r2SCAN predicts that cubic BAs (F4̄3m, #216) (uniaxially strained by -3% along [001]) has an atomic volume of 13.4 Å^3/atom. Experiment gives unstrained BAs (F-43m) a volume of 13.63 Å³/atom (diffraction).